Q: What does PET-MAD-S 1.6 (machine-learned potential) give for NaAgYInI6 [R3] (+2% biaxial strain in the (0001) plane) (remark: without LO-TO splitting)?
A: The highest-frequency Γ mode without LO–TO splitting is 154 cm^-1.

Task: estimate the PBEsol result for MgB2GeN4 [I-42m] (-2.4% uniaxial strain along [100]).
Answer: average volume per atom 8 Å^3/atom

Q: What does TM give for Mg3SnSe4 [Cmmm]?
A: The average volume per atom is 22 Å^3/atom.

Task: estimate the PBEsol result for Ti2NAs [P63/mmc].
Answer: N(E) within ~0.2 eV of E_F 0.379 states/eV per atom, G_VRH 115.3 GPa, Hill Young's modulus E_H 289.0 GPa, C11 303.7 GPa, C12 126.9 GPa and C13 139.8 GPa

Task: estimate the HSE06 result for MgCd3SeTe3 [Pmm2] (+1% uniaxial strain along [010]).
Answer: calculated energy band gap 1.8 eV

Task: estimate the WC result for Ti6RhTe2 [P-62m] (remark: doubtful: it includes the strain energy of another functional's geometry).
Answer: enthalpy of formation -0.5 eV atom⁻¹

Q: What does Stillinger-Weber (force field) give for Cd4SSeTe2 [I-42m]?
A: The average volume per atom is 30 Å^3/atom.

Task: estimate the HSE12 result for WTi2C3 [Cm].
Answer: average volume per atom 10 Å^3/atom

Q: What does revTPSS give for Cd3SSeTe [Imm2]?
A: The hole effective mass m_h* harmonically averaged over directions is 0.205 m_e.

Task: estimate the r²SCAN result for Hf2MnRh [P4/mmm] (-1.6% uniaxial strain along [110]) (remark: without LO-TO splitting).
Answer: highest-frequency Γ mode without LO–TO splitting 247 cm^-1

Q: What does HSE06 give for cadmium germanium diarsenide [C2]?
A: The average volume per atom is 25 Å^3/atom.

Task: estimate the r²SCAN result for Lu2TaNbO8 [I-4].
Answer: electron effective mass 2.91 m_e

Task: estimate the PBEsol result for LiCuInAlS4 [I-4].
Answer: bulk modulus B 61 GPa

Task: estimate the SevenNet-l3i5 (machine-learned potential) result for MgCd4O5 [I4/m] (remark: without LO-TO splitting).
Answer: highest-frequency Γ mode without LO–TO splitting 408 cm^-1

Task: estimate the HSE06 result for Y2Al [I4/mcm] (on the lattice of Y2Ga).
Answer: N(E) within ~0.2 eV of E_F 1.080 states/eV per atom

Q: What does r2SCAN+rVV10+SOC give for Na3In2GaO6 [P-31m]?
A: The calculated energy band gap is 2.9 eV.

Q: What does r²SCAN give for CaMgGe3 [Pmn21]?
A: The average volume per atom is 25 Å^3/atom.

Q: What does GFN1-xTB (tight binding) give for Ga4P2AsSb [P3m1] (+2% uniaxial strain along [1-100])?
A: The average volume per atom is 25 Å^3/atom.

Task: estimate the r²SCAN result for NaBaAgSnTe4 [I-4].
Answer: theoretical density 5.198 g cm⁻³, ⟨d_NN⟩ 2.932 angstrom, lattice parameter a 8.022 angstrom, lattice parameter c 8.910 angstrom and average distance d_avg from Te to the 3 nearest atoms 2.900 angstrom

Task: estimate the r²SCAN result for Ga4PAsSb2 [Pmm2].
Answer: enthalpy of formation -0.3 eV atom⁻¹

Q: What does r²SCAN give for ScCdNi4 [F-43m] (+2% uniaxial strain along [001], other dimensions held)?
A: The ⟨d_NN⟩ is 2.542 angstrom, the shortest bond length from Ni to its first coordination sphere is 2.399 angstrom and the d_max from Ni to its first coordination shell is 2.442 angstrom.

Task: estimate the MACE-MPA-0+D3(BJ) (machine-learned potential) result for Rh4As4Se3S [Cm].
Answer: G_VRH 74.71 GPa, Hill Young's modulus E_H 194.5 GPa, highest phonon frequency at q = 0 for the cell used in the calculation 305.7 cm^-1, RhAsS–RhAsSe mixing energy (Pmn21 endmembers as reference) 6.515 meV/atom, Hill-averaged Poisson ratio 0.302 and longitudinal sound velocity v_l (polycrystalline) 5.880 km s⁻¹

Q: What does MACE-MPA-0 (machine-learned potential) give for TlCd2BO3BrCl [R3]?
A: The enthalpy of formation is -1.6 eV atom⁻¹.

Q: What does EV93 give for SrCaZn2Te2O10 [C2]?
A: The hole effective mass m_h* harmonically averaged over directions is 2.005 m_e.

Task: estimate the PBEsol result for BeMgCd2Te4 [P-42m] (+1.6% biaxial strain in the (001) plane, other dimensions held).
Answer: static dielectric constant ε_0 11

Q: What does r2SCAN+rVV10 give for Sn2PtS6 [P-3m1]?
A: The theoretical density is 5.335 g cm⁻³, the ⟨d_NN⟩ is 2.509 angstrom, the lattice parameter a is 3.619 angstrom, the lattice parameter c is 17.14 angstrom and the average distance from the S site to its 3 nearest neighbors is 2.509 angstrom.

Q: What does HSE06 give for Cs3TaSe2Po2 [Fmm2]?
A: The calculated minimum direct band gap is 2.347 eV.

Task: estimate the r²SCAN result for CdTl4P4S [R3m].
Answer: lowest ω_opt(Γ) (< 0 if imaginary) 25.29 cm^-1

Task: estimate the r²SCAN result for magnesium sulphide [P42/mnm] (-2% biaxial strain in the (110) plane).
Answer: average volume per atom 23 Å^3/atom
Experiment gives unstrained MgS (Fm-3m) a volume of 17.61 Å³/atom (diffraction).

Q: What does HSEsol give for Sr2CuIrIn4 [Amm2]?
A: The average volume per atom is 23 Å^3/atom.

Q: What does PBEsol+DMFT give for Rb2TlRhF6 [Fm-3m]?
A: The largest paramagnetic-state d-shell local moment at long times is 0.037 μ_B and the max. d-shell μ_inst is 0.820 μ_B.

Task: estimate the revTPSS result for SiGe [P63mc] (+1% biaxial strain in the (10-10) plane).
Answer: average volume per atom 22 Å^3/atom